Simulation summary

GGA-PBEsol gives ScGaAl2N4 in Cm (uniaxially strained by -3% along [010]) a unit-cell parameter a of 11.83 Å, a b of 3.124 Å, a unit cell dimension c of 5.630 Å, a density ρ of 4.077 g/cm3, an average nearest-neighbor distance of 1.915 Å and a distance from scandium to the closest atom in its first coordination shell of 2.006 Å.
rigid-ion Morse (force field) gives zirconia in P3121 a cell volume per atom of 27.8 A^3/atom. Measurements on ZrO2 (P21/c) find a volume of 11.88 Å³/atom (diffraction).
GGA-PBEsol gives GeSn2N4 in Pm (remark: doubtful) a hole effective mass mh* harmonically averaged over directions of 1.626 m_0.
r²SCAN+rVV10 gives ScBaPI2 in P-6m2 (at p = 6 GPa) a cell volume per atom of 34.3 A^3/atom.